Calculated properties

| Compound | Space group | Case | Functional | Result | lab value |
|---|---|---|---|---|---|
| ordered Mg0.25Zn0.75O | #8 | uniaxial strain ε = +0.5% along [001] | PBEsol | a 11.80 Å; b-axis lattice constant 3.248 Å; c 5.637 Å; density 4.973 g/cm³; mean distance to the closest neighbouring atom 1.970 Å; shortest center-to-vertex distance in the Mg coordination polyhedron 1.960 Å | - |
| ordered WSe0.25Te1.75 | #156 | uniaxial strain ε = -2% along [1-100] | rev-vdW-DF2 | a 3.456 Å; c 28.09 Å; density 9.643 g/cm³; mean distance to the closest neighbouring atom 2.693 Å; shortest center-to-vertex distance in the Te coordination polyhedron 2.718 Å; longest Te bond length in the first coordination shell 2.739 Å | - |
| TiTa2Nb2N5 | #160 | - | PBE | a 3.097 Å; c 38.16 Å; density 10.46 g/cm³; mean distance to the closest neighbouring atom 2.179 Å; shortest center-to-vertex distance in the N coordination polyhedron 2.127 Å; longest N bond length in the first coordination shell 2.229 Å | - |
| FeCo7 | #69 | (010) biaxial strain, ε = -1% | PBE | a 4.944 Å; b-axis lattice constant 7.145 Å; c 9.909 Å; density 8.889 g/cm³; mean distance to the closest neighbouring atom 2.453 Å; shortest center-to-vertex distance in the Fe coordination polyhedron 2.472 Å | - |
| CoNi | P4/nmm | - | PBEsol | a 2.443 Å; c 13.88 Å; density 9.429 g/cm³; mean distance to the closest neighbouring atom 2.442 Å; shortest interatomic distance involving Ni 2.443 Å | - |
| güggenite (MgCu2O3) | - | (001) biaxial strain, ε = +3% | PBEsol | a 4.142 Å; b-axis lattice constant 9.598 Å; c 3.101 Å; density 5.372 g/cm³; mean distance to the closest neighbouring atom 1.931 Å; shortest center-to-vertex distance in the O coordination polyhedron 1.884 Å | MgCu2O3 (Pmmn): a = 4, b = 9.35, c = 3.19 Å (diffraction, on the paper's own axes) |
| Ba2Fe4P3Br3 | Amm2 | +1.5% uniaxial strain along [100] | PBEsol | a 5.252 Å; b-axis lattice constant 7.667 Å; c 13.20 Å; density 5.189 g/cm³; mean distance to the closest neighbouring atom 2.467 Å; shortest center-to-vertex distance in the P coordination polyhedron 2.228 Å | - |
| Zn3In2S6 | #156 | uniaxial strain ε = +1.5% along [1-100] | r2SCAN+D3(BJ) | a 3.895 Å; c 18.05 Å; density 4.373 g/cm³; mean distance to the closest neighbouring atom 2.368 Å; shortest center-to-vertex distance in the In coordination polyhedron 2.441 Å; longest In bond length in the first coordination shell 2.689 Å | unstrained Zn3In2S6 (P3m1): a = 3.87, c = 18.9 Å (diffraction); unstrained Zn3In2S6 (hexagonal): density 4.23 g/cm³ |
| Gd3YFe4O12 | #6 | - | PBE+U | a 5.375 Å; b-axis lattice constant 7.745 Å; c 5.658 Å; angle between the a and c axes of the conventional cell 90.00 ° | - |
| RhCo3 | #187 | uniaxial strain ε = +1.2% along [0001] | PBEsol | a 2.544 Å; c 8.125 Å; density 10.20 g/cm³; mean distance to the closest neighbouring atom 2.465 Å; shortest center-to-vertex distance in the Co coordination polyhedron 2.439 Å; longest Co bond length in the first coordination shell 2.575 Å | - |
| ordered In0.25Ga0.75N | #8 | (100) biaxial strain, ε = -3% | PBEsol | a 12.15 Å; b-axis lattice constant 3.168 Å; c 5.508 Å; density 6.662 g/cm³; mean distance to the closest neighbouring atom 1.942 Å; shortest center-to-vertex distance in the Ga coordination polyhedron 1.901 Å | - |
| Sc3P2 | #83 | - | PBE | a 10.11 Å; c 3.762 Å; density 3.401 g/cm³; mean distance to the closest neighbouring atom 2.621 Å; shortest center-to-vertex distance in the Sc coordination polyhedron 2.562 Å; longest Sc bond length in the first coordination shell 3.056 Å | - |
| WSiGe | #153 | uniaxial strain ε = -0.75% along [0001] | r2SCAN | a 4.701 Å; c 6.650 Å; density 11.14 g/cm³; mean distance to the closest neighbouring atom 2.593 Å; shortest center-to-vertex distance in the W coordination polyhedron 2.595 Å; longest W bond length in the first coordination shell 2.755 Å | - |
| ordered In0.5Al0.5Sb | #115 | at 4 GPa | LDA | a 4.334 Å; c 6.102 Å; density 5.582 g/cm³; mean distance to the closest neighbouring atom 2.623 Å; shortest center-to-vertex distance in the Al coordination polyhedron 2.594 Å; longest Al bond length in the first coordination shell 2.594 Å | - |
| rock-salt ZrN | #225 | - | PBE | a 4.594 Å; density 7.210 g/cm³; mean distance to the closest neighbouring atom 2.297 Å; shortest center-to-vertex distance in the N coordination polyhedron 2.297 Å; longest N bond length in the first coordination shell 2.297 Å | a = 4.61 Å (rock salt), density 7.09 g/cm³ (fcc) |
| CaHfO2S | #123 | - | PBE | a 4.076 Å; c 5.157 Å; density 5.477 g/cm³; mean distance to the closest neighbouring atom 2.315 Å; shortest center-to-vertex distance in the O coordination polyhedron 2.038 Å; longest O bond length in the first coordination shell 2.038 Å | - |
| CoGe2 | #64 | - | PBEsol | a 10.78 Å; b-axis lattice constant 5.596 Å; c 5.598 Å; density 8.031 g/cm³; mean distance to the closest neighbouring atom 2.444 Å | CoGe2 (face-centered orthorhombic): density 7.5 g/cm³ |
| Hf3Zr2CN4 | #71 | (001) biaxial strain, ε = +2.4% | PBEsol | a 3.286 Å; b-axis lattice constant 4.645 Å; c 15.84 Å; density 10.80 g/cm³; mean distance to the closest neighbouring atom 2.275 Å; shortest center-to-vertex distance in the Zr coordination polyhedron 2.294 Å | - |
| Rb4Cu3CoF12 | #38 | - | PBE+U | a 4.164 Å; b-axis lattice constant 8.290 Å; c 16.68 Å | - |
| YAgO2 | P63/mmc | +1.2% biaxial strain in the (0001) plane | PBE | a 3.574 Å; c 12.37 Å; density 5.555 g/cm³; mean distance to the closest neighbouring atom 2.128 Å; shortest center-to-vertex distance in the Y coordination polyhedron 2.303 Å; longest Y bond length in the first coordination shell 2.303 Å | - |
| HfTiNO | #160 | - | PBEsol | a 3.105 Å; c 15.13 Å; density 10.11 g/cm³; mean distance to the closest neighbouring atom 2.146 Å | - |
| Na3BiMn2O6 | #70 | - | PBE+U | a 6.641 Å; b-axis lattice constant 9.339 Å; c 19.57 Å | - |
| Ge2CSe6 | #21 | at 1.5 GPa | PBE | a 6.312 Å; b-axis lattice constant 12.22 Å; c 6.909 Å; density 3.933 g/cm³; mean distance to the closest neighbouring atom 2.181 Å; shortest center-to-vertex distance in the C coordination polyhedron 2.005 Å | - |
| CuSbPCl | #156 | (0001) biaxial strain, ε = -2.25% | PBE+D3(BJ) | a 3.638 Å; c 6.938 Å; density 5.256 g/cm³; mean distance to the closest neighbouring atom 2.521 Å; shortest center-to-vertex distance in the Sb coordination polyhedron 2.614 Å; longest Sb bond length in the first coordination shell 2.886 Å | - |